{"compound": "In₂PSb", "space_group": "P4̄m2", "method": "PBE+D3(BJ)", "calculated VBM–CBM gap [eV]": 0.00}
{"compound": "MoSi2-type Au₂Al", "system": "at 8 GPa", "method": "WC", "calculated VBM–CBM gap [eV]": 0.00, "observed": "Au2Al (phase not stated) at ambient pressure: band gap 0 eV (metallic, no gap)"}
{"compound": "Mg₆SeTe₅", "space_group": "Cm", "method": "PBEsol", "calculated VBM–CBM gap [eV]": 2.17}
{"compound": "Sr₂TiSnO₆", "space_group": "I4/m", "method": "PBEsol0", "calculated VBM–CBM gap [eV]": 5.18}
{"compound": "SnGe6Si", "space_group": "Cm", "system": "+3% biaxial strain in the (001) plane", "method": "GFN1-xTB (tight binding)", "calculated VBM–CBM gap [eV]": 0.00}
{"compound": "LaZrTaO6", "space_group": "P312", "method": "PBE", "calculated VBM–CBM gap [eV]": 4.14}
{"compound": "Cu₂Ga₂SSe₃", "space_group": "C2", "method": "HSE06", "calculated VBM–CBM gap [eV]": 1.30, "observed": "CuGaS0.5Se1.5 (alloy, I-42d): band gap 1.87 eV (experimental value quoted from Samanta)"}
{"compound": "Zn6STe5", "space_group": "P-4m2", "method": "HSE06@PBE", "calculated VBM–CBM gap [eV]": 1.97}
{"compound": "SrLi4CTe", "space_group": "R3m", "system": "at 6 GPa", "method": "r2SCANh", "calculated VBM–CBM gap [eV]": 0.68}
{"compound": "Ni₂Pd₂Si₃Ge", "space_group": "Pm", "system": "keeping the Pt₂Pd₂Si₃Ge lattice", "method": "PBE", "calculated VBM–CBM gap [eV]": 0.00}
{"compound": "Tl₃AsS₃", "space_group": "R3m", "method": "HSE06", "calculated VBM–CBM gap [eV]": 1.23}
{"compound": "Pb₃S₂Te", "space_group": "I4/mmm", "system": "-1% strain applied along the [001] axis", "method": "LDA", "calculated VBM–CBM gap [eV]": 0.00}
{"compound": "ZrGe2O6", "space_group": "C222", "method": "HSE06@PBE", "calculated VBM–CBM gap [eV]": 5.98}
{"compound": "Ag2TaNbO6", "space_group": "R3", "system": "+3.6% biaxial strain in the (0001) plane", "method": "HSE06@PBE", "calculated VBM–CBM gap [eV]": 3.62}
{"compound": "Sr₂HfPbO₆", "space_group": "I4/m", "method": "LDA", "calculated VBM–CBM gap [eV]": 2.42}
{"compound": "GeHf₅N₈", "space_group": "I4̄", "system": "under biaxial strain of +2% in the (001) plane", "method": "PBE", "calculated VBM–CBM gap [eV]": 1.90}
{"compound": "HfSe₂", "space_group": "P4₂/nmc", "system": "at 2 GPa", "method": "PBEsol", "calculated VBM–CBM gap [eV]": 0.00, "observed": "HfSe2 (P-3m1) at ambient pressure: band gap 1.0 eV (295 K, scanning tunnelling spectroscopy)"}
{"compound": "Li₂TaNbO₆", "space_group": "R3", "system": "under biaxial strain of +1% in the (0001) plane", "method": "PBE", "calculated VBM–CBM gap [eV]": 3.51}
{"compound": "NaNO2", "space_group": "Imm2", "system": "+1.6% uniaxial strain along [001], other dimensions held", "method": "HSE06@PBE", "calculated VBM–CBM gap [eV]": 4.39, "observed": "unstrained NaNO2 (Imm2): optical gap 3.14 eV (293.15 K, optical absorption edge)"}
{"compound": "Ca₂NI", "space_group": "R3̄m", "system": "uniaxial ε_[112̄0] = -3%, ε_⊥ = 0", "method": "HSE06@PBE", "calculated VBM–CBM gap [eV]": 3.29}
{"compound": "BaSrHf₂O₆", "space_group": "Fm3̄m", "system": "under biaxial strain of -2.4% in the (001) plane", "method": "LAK", "calculated VBM–CBM gap [eV]": 4.46}
{"compound": "SrAs2O6", "space_group": "P-31m", "system": "at 8 GPa", "method": "PBE0@PBE", "calculated VBM–CBM gap [eV]": 6.77}
{"compound": "Cd₆Sb₃As", "space_group": "R3̄m", "method": "HSE03", "calculated VBM–CBM gap [eV]": 0.00}
{"compound": "zinc-blende GaSb", "space_group": "F4̄3m", "method": "HSE06", "calculated VBM–CBM gap [eV]": 0.68, "observed": "band gap 0.68 eV (sphalerite, 298 K)"}